First-principles data

formula  space group  system  expt.  functional  remark  result
ordered Hf0.75Zr0.25O2  P1  -  -  DFT-PBEsol  -  volume 11.5 Å³ per atom
RuCuAl4  P4/mcc  -  -  DFT-PBEsol  -  density 4.911 g/cm³; mean distance to the nearest neighbour 2.522 Å; lattice constant a 5.836 Å; lattice constant c 5.412 Å; mean distance from the Ru site to its 10 nearest neighbours 2.554 Å
Ga3O6Sc  R-3  -  -  DFT-PBEsol  -  mean electronic relative permittivity 4.660; long-wavelength refractive index (mean over directions) 2.159; birefringence (extraordinary less ordinary index) -0.033
AlNaSe2  C2  -2.4% uniaxial strain along [010]  -  DFT-PBEsol  without LO-TO splitting  top optical phonon 435 cm⁻¹
rock-salt cesium fluoride  -  +0.8% uniaxial strain along [001]  -  rSCAN  -  energy relative to the unstrained cell 1.224 meV/atom; uniaxial stress, positive in tension 0.352 GPa
HgTe (mercury telluride)  P42/mnm  +1.5% biaxial strain in the (001) plane, other dimensions held  -  DFT-r2SCAN  -  mean distance to the nearest neighbour 2.838 Å; shortest distance from Te to its first shell of neighbours 2.838 Å; longest distance from Te to its first shell of neighbours 2.928 Å
Al2Co3V  P4/mmm  -  -  DFT-r2SCAN  -  net moment 0.39 μB per atom
AlSc2Zn  P4/mmm  +1% biaxial strain in the (110) plane  -  PET-OMAD-S (machine-learned potential)  -  volume 18.7 Å³ per atom
SnGe5Se5Te  P3m1  -  -  DFT-r2SCAN  -  volume 25.2 Å³ per atom
BaCa2S3  Immm  -  -  PET-OMat-S (machine-learned potential)  without LO-TO splitting  top optical phonon 294 cm⁻¹
B4Nb  P63/mmc  -  -  SCAN  -  energy of formation -0.20 eV per atom
delafossite copper gallium oxide  R-3m  at 2.5 GPa  CuGaO2 (R-3m) at ambient pressure: density 6.034 g/cm³ (X-ray); CuGaO2 (R-3m) at ambient pressure: a = 3.028, c = 17.112 Å (diffraction)  DFT-r2SCAN  -  lattice constant a 2.948 Å; lattice constant c 17.11 Å; density 6.394 g/cm³; mean distance to the nearest neighbour 1.877 Å; shortest distance from O to its first shell of neighbours 1.844 Å; longest distance from O to its first shell of neighbours 1.978 Å
Nb7Pt  P4/mmm  -  -  GFN1-xTB (tight binding)  -  shear modulus (Hill average) 41.81 GPa; Young's modulus (Hill average) 111.2 GPa; elastic constant C11 146.9 GPa; elastic constant C12 86.14 GPa; elastic constant C13 91.59 GPa; elastic constant C33 147.8 GPa
AsGe2PRu4Sr2  Amm2  -1% biaxial strain in the (100) plane  -  MGGAC  -  density of states within about 0.2 eV of the Fermi level 0.431 states/eV per atom
AgAuCa2O4  C2/m  -  -  MS0  -  mean electron mass 1.05 electron masses
Ni3PtS6  R3  -  -  DFT-r2SCAN  -  density 6.040 g/cm³; mean distance to the nearest neighbour 2.298 Å; lattice constant a 5.869 Å; lattice constant c 15.58 Å; mean distance from the S site to its 4 nearest neighbours 2.330 Å
BiTa5  Cmmm  -  -  DFT-PBEsol  -  density of states within about 0.4 eV of the Fermi level 0.738 states/eV per atom; highest zone-centre vibration of the computed cell 185.0 cm⁻¹
IrCo2Al3  P4/mmm  -  -  HSE03  -  density of states within about 0.4 eV of the Fermi level 0.305 states/eV per atom; spin polarisation near the Fermi level -3.83 %; largest spin moment on one atom 0.972 μB
AlB2-type zirconium diboride  P6/mmm  +1% biaxial strain in the (10-10) plane  -  SCAN  -  density of states within about 0.2 eV of the Fermi level 0.099 states/eV per atom; energy relative to the unstrained cell 3.799 meV/atom; mean in-plane stress, positive in tension 5.833 GPa
AuInGa2  P4/mmm  -  -  rSCAN  -  density of states within about 0.2 eV of the Fermi level 0.381 states/eV per atom
C2GaInV4  P-6m2  -  -  MACE-MPA-0 (machine-learned potential)  -  bulk modulus 171 GPa
Ti3Mn2Fe  P4/mmm  -3% biaxial strain in the (001) plane  -  PET-OMat-S (machine-learned potential)  -  volume 12.7 Å³ per atom
Br2I4IrLiRb2  C2/m  -  -  DFT-PBEsol  -  mean electron mass 0.86 electron masses
S2Sb  C2  -  -  optB88-vdW  -  volume 24.2 Å³ per atom
Co3GaSc2  R-3m  at 5 GPa  -  DFT-r2SCAN  -  density of states within about 0.2 eV of the Fermi level 1.088 states/eV per atom
LiBC4As4  P-43m  -  -  PET-OMat-S (machine-learned potential)  -  volume 31.0 Å³ per atom
AsF4K  C2  +1.5% biaxial strain in the (001) plane  -  DFT-r2SCAN  -  lattice constant b 4.611 Å; lattice constant c 6.062 Å; density 3.048 g/cm³; mean distance to the nearest neighbour 1.982 Å; longest distance from As to its first shell of neighbours 1.926 Å; strain normal to the (001) plane -1.632 %
Mn4GaAl  Cmmm  -3.6% biaxial strain in the (001) plane, other dimensions held  -  DFT-HSE06  -  density of states within about 0.2 eV of the Fermi level 0.600 states/eV per atom; energy relative to the unstrained cell 56.20 meV/atom; mean in-plane stress, positive in tension -24.26 GPa
Mg3NiO4  Pm-3m  -  -  PBEsol+SOC  -  calculated band gap 1.03 eV
AlBiO4  Cmmm  -  -  DFT-HSE06  -  energy of formation -1.70 eV per atom
CsHgLiSe2  I-4m2  -  -  DFT-r2SCAN  -  hole mass (harmonic mean over directions) 0.473 m_e
Au2Na4PSb  Amm2  -  -  DFT-r2SCAN  -  lowest optical phonon at the zone centre (negative if imaginary) 41.44 cm⁻¹